compound, space group, case, functional, remark, volume per atom [Å^3/atom], measured
Li2Rb2TeSe3, P3m1, at a pressure of 0.5 GPa, PBE, -, 31.8, -
Ga2AlAs3, I-4m2, -, PBEsol, -, 22.8, -
Ba2SnTiO6, Fm-3m, -, PBE, -, 13.7, -
InRhLi2, F-43m, at a pressure of 5 GPa, PBE, -, 15.1, -
InAlTe3, Cm, -, PBE+D3(BJ), -, 29.0, -
rock salt HfN, Fm-3m, -, RPBE, -, 11.9, volume = 11.53 Å³/atom (diffraction)
InP, -, +2% [111] uniaxial strain, PET-MAD-S 1.6+D3(BJ) (machine-learned potential), -, 25.6, unstrained InP (F-43m): volume = 25.03 Å³/atom (diffraction)
CaF2, Pnma, -, PBEsol, -, 12.2, "CaF2 (Fm-3m): volume = 13.50 Å³/atom (100 K, diffraction)"
SnSi2Ge3, Cc, -, MACE-MPA-0 (machine-learned potential), -, 23.9, -
CuCs3F5, P4/mbm, +3% [110] uniaxial strain, PET-OMat-S (machine-learned potential), -, 24.0, -
Mo4S6SeTe, Pm, -, PBE+D3(BJ), -, 18.4, -
NbWCo6, P-6m2, -, PET-OMat-S (machine-learned potential), -, 11.8, -
Fe5Co3PtNi, Amm2, -2% biaxial strain in the (001) plane, PET-OMat-S (machine-learned potential), -, 11.8, -
Mg3P2, P-3m1, +1% isotropic strain within the (0001) plane, PBE, doubtful: the cell isn't fully relaxed, 20.5, unstrained Mg3P2 (Pn-3m): volume = 20.75 Å³/atom (diffraction)
WPBr, P-6m2, -, PBE+D3(BJ), -, 17.7, -
In4PO4I, C2/m, +1% uniaxial strain along [100], r2SCAN, -, 19.0, -